First-principles data

We ran HSE06+D3 on C19H14F6N2 (P-1) (at 1 GPa) and found that its cell volume per atom is 9.4 A^3/atom. Experimentally, C19H14F6N2 (P-1) at ambient pressure has a volume of 10.38 Å³/atom (90 K, diffraction).

We ran PET-OMat-S (machine-learned potential) on InMnRh2 (P4/mmm) and found that its cell volume per atom is 15.5 A^3/atom.

We ran PET-OMat-S (machine-learned potential) on CsCl-type RuSi (Pm-3m) and found that its cell volume per atom is 12.7 A^3/atom.

When CaNb2S6 (C2/m) is calculated with MACE-MPA-0 (machine-learned potential), the cell volume per atom is 24.6 A^3/atom.